DFT results

According to GGA-PBE, FeSeTe (Pmn2₁, orthorhombic) (biaxial ε∥ = +2%, (001) plane) has a volume per atom of 19.6 Å³ per atom.

According to MACE-MPA-0 (machine-learned potential), geikielite (MgTiO3) (R-3) has a volume per atom of 10.6 Å³ per atom. Experimentally, MgTiO3 (R-3) has a volume of 10.26 Å³/atom (diffraction).

According to GGA-PBEsol, N₄TaTi₂W (P3m1, trigonal) (biaxial ε∥ = +1.5%, (0001) plane) has a volume per atom of 10.2 Å³ per atom.

At the GGA-PBEsol level, Al2TaNbO8 (Cm) (+3% uniaxial strain along [100]) shows a volume per atom of 12.0 Å³ per atom.

At the GGA-PBEsol level, G-phase Ge₇Ni₁₆Ti₆ (biaxial ε∥ = +2.4%, (110) plane) shows a volume per atom of 12.6 Å³ per atom.

According to GGA-PBE, HfN₄TiZr₂ (Pmm2, orthorhombic) (Pmm2 site ordering, fraction of unlike pairs = 46%) has a volume per atom of 11.4 Å³ per atom.

At the PET-MAD-S 1.6 (machine-learned potential) level, Al₂GaSb₃ (Cm, monoclinic) shows a volume per atom of 29.3 Å³ per atom.

At the GGA-PBEsol level, Ge₃Ni₅Pt₃Si₅ (Pm, monoclinic) (biaxial ε∥ = +1%, (001) plane) shows a volume per atom of 13.6 Å³ per atom.

At the GGA-PBEsol level, Al₆BaHfNi₄ (P6/mmm, hexagonal) (uniaxial strain ε = -3% along [1-100]) shows a volume per atom of 15.7 Å³ per atom.

At the GGA-PBEsol level, AlGa₃La₂Ni₂ (Amm2, orthorhombic) (biaxial ε∥ = +3%, (010) plane) shows a volume per atom of 20.2 Å³ per atom.

At the GGA-PBE level, C14 Laves phase CaLi₂ shows a volume per atom of 27.7 Å³ per atom. Experiment gives it a volume of 28.97 Å³/atom (diffraction).

At the GGA-PBE level, NiPdSi₂ (Pmc2₁, orthorhombic) shows a volume per atom of 13.6 Å³ per atom.